First-principles data

Q: What does BEEF-vdW give for In2Al2GaN4As in Imm2?
A: The volume is 14.8 A^3/atom.

Q: What does DFT-PBEsol give for Ta3W5 in Cmmm?
A: The volume is 16.3 A^3/atom.

Q: What does DFT-r2SCAN give for ZnPt2In in Cmcm?
A: The volume is 16.0 A^3/atom.

As measured, LiBeP (P4/nmm) has a volume of 13.15 Å³/atom (diffraction).
Q: What does DFT-PBEsol give for LiBeP in F-43m?
A: The volume is 12.6 A^3/atom.

Task: estimate the r2SCAN+SOC result for Ba3Mg2As4 in C2/m.
Answer: volume 29.7 A^3/atom

Measurements on CaSiO3 (P-1) find a volume of 13.26 Å³/atom (diffraction).
Q: What does DFT-PBEsol give for cubic CaSiO3 perovskite in Pm-3m?
A: The volume is 9.1 A^3/atom.

Q: What does SG4 give for In2GaAsSb2 in P3m1 (-1.5% biaxial strain in the (0001) plane)?
A: The volume is 29.7 A^3/atom.

Task: estimate the DFT-r2SCAN result for TiGeSi2O8 in Immm (+0.8% biaxial strain in the (001) plane).
Answer: volume 8.9 A^3/atom

Task: estimate the HSE12s result for TaMo6 in R-3m.
Answer: volume 15.7 A^3/atom

In experiments on VZn3 (Pm-3m), the volume is 14.24 Å³/atom (diffraction).
Q: What does HISS give for VZn3 in Fm-3m?
A: The volume is 14.8 A^3/atom.

Q: What does PET-OMat-S (machine-learned potential) give for MgPt2Ga in P4/mmm?
A: The volume is 15.4 A^3/atom.

Task: estimate the rSCAN result for GaB2NAs2 in P3m1.
Answer: volume 13.1 A^3/atom

Task: estimate the DFT-r2SCAN result for HfCuSn in P4/nmm.
Answer: volume 18.6 A^3/atom

Task: estimate the DFT-HSE06 result for PdAu2In in Fm-3m.
Answer: volume 17.6 A^3/atom

Q: What does DFT-HSE06 give for NiAs-type ScTe in P6_3/mmc (uniaxial strain ∥ [1-100]: +1%)?
A: The volume is 25.5 A^3/atom.

Q: What does DFT-PBEsol give for CuAuZnGeTe4 in I-4?
A: The volume is 27.9 A^3/atom.